Calculated properties

According to r²SCAN, Al2AsSb in P4/mmm (uniaxially strained by -1.2% along [110]) (remark: doubtful: the k-mesh, or the interpolation on it, may be too coarse; without LO-TO splitting) has a maximum zone-center phonon frequency (no LO-TO splitting) of 267 cm-1.
According to PBEsol, CuTa5 in Cmmm (remark: without LO-TO splitting) has a maximum zone-center phonon frequency (no LO-TO splitting) of 185 cm-1.
According to r²SCAN, BaMgO6WY in Cm (remark: without LO-TO splitting) has a maximum zone-center phonon frequency (no LO-TO splitting) of 779 cm-1.
At the r²SCAN level, CdCuOS in P4/nmm (remark: without LO-TO splitting) shows a maximum zone-center phonon frequency (no LO-TO splitting) of 594 cm-1.
According to PBEsol, Cd2ZnZr2 in I4/mmm (remark: without LO-TO splitting) has a maximum zone-center phonon frequency (no LO-TO splitting) of 188 cm-1.
According to PBEsol, BiPb2SbSe5 in Cm (same cell size and shape as Sn2BiSbSe5) (remark: without LO-TO splitting) has a maximum zone-center phonon frequency (no LO-TO splitting) of 165 cm-1.
According to r²SCAN, Hg4STe3 in Amm2 (remark: without LO-TO splitting) has a maximum zone-center phonon frequency (no LO-TO splitting) of 218 cm-1.
According to r²SCAN, O6Ru2Sr in P-31m (-4.5% equibiaxial strain in (0001)) (remark: without LO-TO splitting) has a maximum zone-center phonon frequency (no LO-TO splitting) of 647 cm-1. In experiments on unstrained O6Ru2Sr (layered hexagonal, Ru honeycomb, P-31m), the highest zone-centre phonon is 632.5 cm⁻¹ (powder, 300 K, polarized Raman).
At the r²SCAN level, Al5As2P3 in R3m (+1.2% equibiaxial strain in (0001)) (remark: without LO-TO splitting) shows a maximum zone-center phonon frequency (no LO-TO splitting) of 466 cm-1.
According to AM05, antiperovskite OSnSr3 in Pm-3m (uniaxially strained by -1.6% along [001]) (remark: without LO-TO splitting) has a maximum zone-center phonon frequency (no LO-TO splitting) of 270 cm-1.
According to r2SCAN+D3(BJ), 1T-Se2V in P-3m1 (shear strain of +3% between the [1-100] and [11-20] directions) (remark: without LO-TO splitting) has a maximum zone-center phonon frequency (no LO-TO splitting) of 316 cm-1.
According to MACE-MPA-0 (machine-learned potential), AuHfSc2 in P4/mmm (same cell size and shape as Sc2HfCu) (remark: without LO-TO splitting) has a maximum zone-center phonon frequency (no LO-TO splitting) of 216 cm-1.